First-principles data

With DFT-r2SCAN, we obtain for N in an interstitial position in Ti3AlC4 in #221 a change of the cell's net moment with one N atom added of 0.00 μB.
In the lab, TaON (C2/m) shows a band gap of 2.03 eV (powder, optical). With DFT-HSE06, we obtain for gamma-tantalum oxynitride a theoretical band gap of 3.41 eV.
Calculations on AgZn2BO4 in #121 with HSE06 with spin-orbit coupling yield an excess of the least direct gap over the band gap by HSE06 with spin-orbit coupling of 1.01 eV and a narrowing of HSE06's band gap by spin-orbit coupling of 0.03 eV.
Calculations on Na2Zn3F8 in #12 with DFT-r2SCAN yield a bulk modulus of 56 GPa.